Simulation summary

PBE run on titanium orthosilicate (TiSiO4) (F-43m), +1.5% biaxial strain in (001), no Poisson relaxation (remark: without LO-TO splitting) finished: highest optical phonon frequency at Γ = 1007 1/cm
PBEsol run on Na6PBi (P-6m2) (remark: without LO-TO splitting) finished: highest optical phonon frequency at Γ = 215 1/cm
PBE run on fluorite-type nickel disilicide (remark: without LO-TO splitting) finished: highest optical phonon frequency at Γ = 319 1/cm
PBE run on SnSSe, sheet (remark: without LO-TO splitting) finished: highest optical phonon frequency at Γ = 315 1/cm
Stillinger-Weber (force field) run on HgZn2SeTe2 (P3m1), under biaxial strain of +4.5% in the (10-10) plane (remark: without LO-TO splitting) finished: highest optical phonon frequency at Γ = 281 1/cm
PBEsol run on rock-salt VH (Fm-3m) (remark: without LO-TO splitting) finished: highest optical phonon frequency at Γ = 1047 1/cm
PBE+D3(BJ) run on I-gold(I) bromide (remark: without LO-TO splitting) finished: highest optical phonon frequency at Γ = 236 1/cm
r2SCAN run on TaS2, sheet (remark: without LO-TO splitting) finished: highest optical phonon frequency at Γ = 372 1/cm
PBEsol run on ScInGaN3 (scandium indium gallium nitride) (Imm2), under biaxial strain of +2.4% in the (001) plane (remark: without LO-TO splitting) finished: highest optical phonon frequency at Γ = 605 1/cm
PET-OMat-S (machine-learned potential) run on intermetallic PdCuCoSn (P3m1) (remark: without LO-TO splitting) finished: highest optical phonon frequency at Γ = 269 1/cm
PBEsol run on InAuSb2 (P3m1), on the lattice of InGaSb2 (remark: without LO-TO splitting) finished: highest optical phonon frequency at Γ = 159 1/cm
PBEsol run on β-quartz silica (remark: without LO-TO splitting) finished: highest optical phonon frequency at Γ = 1179 1/cm; vs experimental value: SiO2 (rutile (stishovite), P42/mnm): highest zone-centre phonon 967 cm⁻¹ (Raman scattering)
PBE+D3(BJ) run on 1T-titanium diselenide, under an applied pressure of 4 GPa (remark: without LO-TO splitting) finished: highest optical phonon frequency at Γ = 337 1/cm
MACE-MPA-0 (machine-learned potential) run on intermetallic TaMoCo4 (F-43m) (remark: without LO-TO splitting) finished: highest optical phonon frequency at Γ = 317 1/cm
PET-MAD-S 1.6 (machine-learned potential) run on ScGaAl4N6 (scandium gallium aluminum nitride) (Cm) (remark: without LO-TO splitting) finished: highest optical phonon frequency at Γ = 790 1/cm
PBEsol run on fluorite-type strontium fluoride (remark: without LO-TO splitting) finished: highest optical phonon frequency at Γ = 283 1/cm; vs experimental value: highest zone-centre phonon 383 cm⁻¹ (fluorite, 300 K)
LDA run on In3GaSe4 (I-42m) (remark: without LO-TO splitting) finished: highest optical phonon frequency at Γ = 255 1/cm
PBE+D3(BJ) run on 1T-hafnium disulfide, -2% [1-100] uniaxial strain (remark: without LO-TO splitting) finished: highest optical phonon frequency at Γ = 335 1/cm; vs experimental value: unstrained HfS2 (1T, P-3m1): highest zone-centre phonon 337.4 cm⁻¹ (single crystal, 300 K, Raman scattering)
PBEsol run on Sc3AlIn2N6 (scandium aluminum indium nitride) (P31m), lattice fixed to that of Ga3AlIn2N6 (remark: without LO-TO splitting) finished: highest optical phonon frequency at Γ = 742 1/cm
SevenNet-0 (machine-learned potential) run on intermetallic MoCuCo2 (P4/mmm) (remark: doubtful: it relaxed to a cell whose proportions differ from the given one's by over 8%; without LO-TO splitting) finished: highest optical phonon frequency at Γ = 256 1/cm
PET-MAD-S 1.6 (machine-learned potential) run on intermetallic Li2Ca4AgCd (R-3m) (remark: without LO-TO splitting) finished: highest optical phonon frequency at Γ = 273 1/cm
MACE-MPA-0 (machine-learned potential) run on tetragonal lanthanum dicarbide (I4/mmm), ε = +1.6% along [001], all other strain components zero (remark: without LO-TO splitting) finished: highest optical phonon frequency at Γ = 1647 1/cm
PBE run on ordered ZnS0.5Se0.5 (P-4m2), +1.2% [001] uniaxial strain (remark: without LO-TO splitting) finished: highest optical phonon frequency at Γ = 269 1/cm
MACE-MPA-0+D3(BJ) (machine-learned potential) run on AlCu2InO4 (aluminum copper indium oxide) (P-3m1), under biaxial strain of -1.6% in the (0001) plane (remark: without LO-TO splitting) finished: highest optical phonon frequency at Γ = 738 1/cm
MACE-MPA-0 (machine-learned potential) run on Ca2BiNbO6 (calcium bismuth niobium oxide) (P4/mmm) (remark: without LO-TO splitting) finished: highest optical phonon frequency at Γ = 687 1/cm
SevenNet-0 (machine-learned potential) run on Fe3SO6 (R3) (remark: without LO-TO splitting) finished: highest optical phonon frequency at Γ = 793 1/cm
MACE-MPA-0 (machine-learned potential) run on InGa5N5Sb (P3m1) (remark: without LO-TO splitting) finished: highest optical phonon frequency at Γ = 670 1/cm
PET-OMat-S (machine-learned potential) run on Ti2TaNi3Ge3 (titanium tantalum nickel germanide) (Amm2) (remark: without LO-TO splitting) finished: highest optical phonon frequency at Γ = 299 1/cm
EAM (force field) run on intermetallic Fe2CoPd (Cmmm) (remark: without LO-TO splitting) finished: highest optical phonon frequency at Γ = 270 1/cm
PBE run on HfZrN2 (P4/mmm), +1% biaxial strain in the (001) plane (remark: without LO-TO splitting) finished: highest optical phonon frequency at Γ = 501 1/cm
PBEsol run on zinc-blende HfC (F-43m) (remark: without LO-TO splitting) finished: highest optical phonon frequency at Γ = 562 1/cm
LDA run on rock-salt HfN (Fm-3m) (remark: without LO-TO splitting) finished: highest optical phonon frequency at Γ = 520 1/cm